Benchmark for AgVP2S6 (P2/c)

Volume
- calculated, r2SCAN+D3(BJ): 20.07 Å³/atom
- calculated, rev-vdW-DF2: 19.98 Å³/atom
- calculated, r2SCAN+rVV10: 20.47 Å³/atom
- calculated, r²SCAN: 21.62 Å³/atom
- expt.: 20.47 Å³/atom (diffraction)